Computed values

| Compound | Space group | Case | Functional | Remark | Result | measured |
|---|---|---|---|---|---|---|
| tetragonal Ba4C2CuNaO10 | I-42m | at 12 GPa | mBEEF | - | volume per atom 13.1 Å³ per atom | - |
| rhombohedral Al3BSb4 | R3m | at 0.5 GPa | HSE06 | - | volume per atom 26.3 Å³ per atom | - |
| In4GaP2As3 | R3m | - | BLYP | - | calculated VBM–CBM gap 0.00 eV | - |
| tetragonal MgRhZr2 | P4mm | - | HSE06 | - | θ_D from elastic constants 360.3 K | - |
| orthorhombic Ag2AsF5O | Imm2 | - | evGW0@r2SCAN | - | calculated VBM–CBM gap 5.14 eV | - |
| Ba2PbF6 | Immm | +0.8% biaxial strain in the (010) plane | optB88-vdW | - | volume per atom 18.9 Å³ per atom | - |
| tetragonal Ag2GeHgTe4 | I-42m | +0.5% isotropic strain within the (100) plane | PBEsol | - | lowest zone-center optical phonon frequency (negative if imaginary) 23.63 cm^-1 | - |
| orthorhombic ordered In0.6Al0.4P0.4As0.6 | Imm2 | - | HSE06 | - | heat of formation -0.45 eV per atom | - |
| tetragonal Cr2In | I4/mmm | - | PBEsol | - | bulk modulus 176 GPa | - |
| SnBi4S7 | P-3m1 | - | rVV10 | - | lowest zone-center optical phonon frequency (negative if imaginary) 17.83 cm^-1 | - |
| cubic BInTa3 | Pm-3m | - | optPBE-vdW | - | density of electronic states g(E) within roughly 0.2 eV on either side of the Fermi level 1.066 states/eV per atom; C11 202.3 GPa; C12 159.2 GPa; C44 0.10 GPa | - |
| monoclinic Mg6SSe2Te3 | Pm | +2.4% isotropic strain within the (100) plane | r2SCAN | - | lowest zone-center optical phonon frequency (negative if imaginary) 42.16 cm^-1; mean electronic dielectric constant ε_∞ 4.634; polarization-averaged long-wavelength refractive index 2.153 | - |
| tetragonal Ag2HgSnTe4 | I-42m | - | PBEsol | without LO-TO splitting | highest phonon wavenumber at q = 0 (without LO–TO splitting) 178 cm^-1 | - |
| trigonal ordered InP0.875As0.125 | P3m1 | - | PET-OMat-S (machine-learned potential) | without LO-TO splitting | highest phonon wavenumber at q = 0 (without LO–TO splitting) 316 cm^-1 | - |
| BaPdSnSi2 | I4mm | +3% shear strain between [001] and [110] | OFR2 | - | calculated VBM–CBM gap 0.00 eV | - |
| monoclinic AlCsTe2 | C2/c | - | LDA | - | heat of formation -0.86 eV per atom | - |
| Ga4AlN2As3 | R3m | - | r2SCAN | - | lowest zone-center optical phonon frequency (negative if imaginary) 49.83 cm^-1 | - |
| triclinic ordered SrAs0.25P2.75 | P1 | - | r2SCAN | - | lowest zone-center optical phonon frequency (negative if imaginary) 35.90 cm^-1 | - |
| YZrSn | P4/nmm | - | HSE06 | - | calculated VBM–CBM gap 0.00 eV | - |
| triclinic LaO12Sc2Y5 | P1 | - | r2SCAN | - | volume per atom 14.5 Å³ per atom | - |
| orthorhombic MgNZr3 | Pmmm | uniaxially strained by -1.2% along [100] | r2SCAN | - | density of electronic states g(E) within roughly 0.2 eV on either side of the Fermi level 0.531 states/eV per atom; strain energy E_s 1.822 meV/atom; uniaxial stress (tension positive) -2.411 GPa | - |
| orthorhombic ordered Sc2In0.5Al0.5 | Amm2 | - | PBEsol | - | calculated VBM–CBM gap 0.00 eV | - |
| orthorhombic KNaS | Pnma | - | r2SCAN | - | volume per atom 34.3 Å³ per atom | - |
| monoclinic LiO8 | C2 | under biaxial strain of -2.4% in the (001) plane, other dimensions fixed | HSE06 | - | calculated VBM–CBM gap 0.00 eV | - |
| trigonal Ba2H2Se | P-3m1 | at 4 GPa | r2SCAN | - | volume per atom 24.8 Å³ per atom | - |
| Nb2C | P-3m1 | +2.4% biaxial strain in the (10-10) plane | LAK | - | density of electronic states g(E) within roughly 0.2 eV on either side of the Fermi level 0.288 states/eV per atom; avg. Fermi velocity v_F 3.644 10⁵ m/s; strain energy E_s 17.81 meV/atom; mean in-plane normal stress in the tension-positive convention 8.856 GPa | - |
| orthorhombic Co6Ga2Sc3Ti | Immm | - | PET-OMat-S (machine-learned potential) | - | aggregate shear-wave velocity V_S 3.037 km/s; θ_D from elastic constants 423.3 K | - |
| orthorhombic Al4PtRh3 | Pmmm | - | r2SCAN | - | volumetric mass density 9.390 g/cm³; mean distance to the closest neighbouring atom 2.584 Å; a-axis lattice constant 3.203 Å; b 4.108 Å; unit-cell edge length c 8.220 Å; mean radius of the first coordination shell around the rhodium site 2.734 Å | - |
| hexagonal HfNSTi | P6_3mc | - | mBEEF | - | volume per atom 13.2 Å³ per atom | - |
| monoclinic Cu3Hg2 | C2/m | - | MACE-MPA-0 (machine-learned potential) | - | polycrystalline shear modulus in the Voigt-Reuss-Hill approximation 20.08 GPa; VRH Young's modulus 55.83 GPa; Hill-averaged Poisson ratio 0.391; polycrystalline P-wave velocity 3.025 km/s; aggregate shear-wave velocity V_S 1.282 km/s; θ_D from elastic constants 170.9 K | - |
| tetragonal BaClLuO2 | P4mm | - | PET-MAD-S 1.6+D3(BJ) (machine-learned potential) | - | polycrystalline shear modulus in the Voigt-Reuss-Hill approximation 20.60 GPa; VRH Young's modulus 54.68 GPa; C11 98.06 GPa; C12 57.03 GPa; C13 37.23 GPa; C33 52.85 GPa | - |
| TiS3 | Cmcm | -1.5% biaxial strain in the (010) plane | r2SCAN+rVV10 | - | volume per atom 18.4 Å³ per atom | unstrained TiS3 (P21/m): volume 18.12 Å³/atom (293 K, diffraction) |